{"compound": "Ni3GaC", "space_group": "Pm-3m", "method": "r2SCAN+rVV10", "average volume per atom [A^3/atom]": 10.4}
{"compound": "Sc2InGaN4", "space_group": "Ima2", "system": "at 2.5 GPa", "method": "GGA-PBEsol", "average volume per atom [A^3/atom]": 13.5}
{"compound": "In2GaBSb4", "space_group": "I-42m", "method": "r2SCAN+SOC", "average volume per atom [A^3/atom]": 28.7}
{"compound": "BaPb2P2O8", "space_group": "R3m", "method": "OFR2", "average volume per atom [A^3/atom]": 13.9}
{"compound": "SrPbHgO2Cl2", "space_group": "Cm", "method": "r²SCAN", "average volume per atom [A^3/atom]": 22.1}
{"compound": "La4Zn3", "space_group": "R-3", "method": "r²SCAN", "average volume per atom [A^3/atom]": 27.3}
{"compound": "NiAs-type AlAs", "space_group": "P63/mmc", "system": "+1% biaxial strain in the (0001) plane", "method": "LDA", "average volume per atom [A^3/atom]": 18.0, "lab value": "unstrained AlAs (F-43m): volume = 22.67 Å³/atom (diffraction)"}
{"compound": "Ba3Ga2Ge2", "space_group": "Immm", "method": "GGA-PBEsol", "average volume per atom [A^3/atom]": 30.0}
{"compound": "MnGaB", "space_group": "Cmmm", "method": "SG4", "average volume per atom [A^3/atom]": 10.7}
{"compound": "IrAl8", "space_group": "I4/mmm", "system": "at 10 GPa", "method": "mBEEF", "average volume per atom [A^3/atom]": 14.0}
{"compound": "ZrSi2", "space_group": "P6222", "method": "PET-OMat-S (machine-learned potential)", "average volume per atom [A^3/atom]": 16.8, "lab value": "ZrSi2 (Cmcm): volume = 16.71 Å³/atom (diffraction)"}
{"compound": "ordered Li2Si0.5Ge0.5S3", "space_group": "Cm", "system": "(001)-plane biaxial strain: +3%", "method": "r²SCAN", "average volume per atom [A^3/atom]": 20.5}
{"compound": "Ga2AlN2As", "space_group": "P3m1", "method": "TM", "remark": "doubtful: the cell isn't fully relaxed", "average volume per atom [A^3/atom]": 14.2}
{"compound": "CuInCl4", "space_group": "C2/m", "method": "optB88-vdW", "average volume per atom [A^3/atom]": 23.6}
{"compound": "β-SrGeP2O8", "method": "r²SCAN", "average volume per atom [A^3/atom]": 12.2, "lab value": "SrGeP2O8 (C2/c): volume = 12.17 Å³/atom (293 K, diffraction)"}
{"compound": "AuFeIBr3", "space_group": "P1", "method": "SevenNet-l3i5+D3(BJ) (machine-learned potential)", "remark": "doubtful: it relaxed to a cell whose proportions differ from the given one's by over 8%", "average volume per atom [A^3/atom]": 29.5}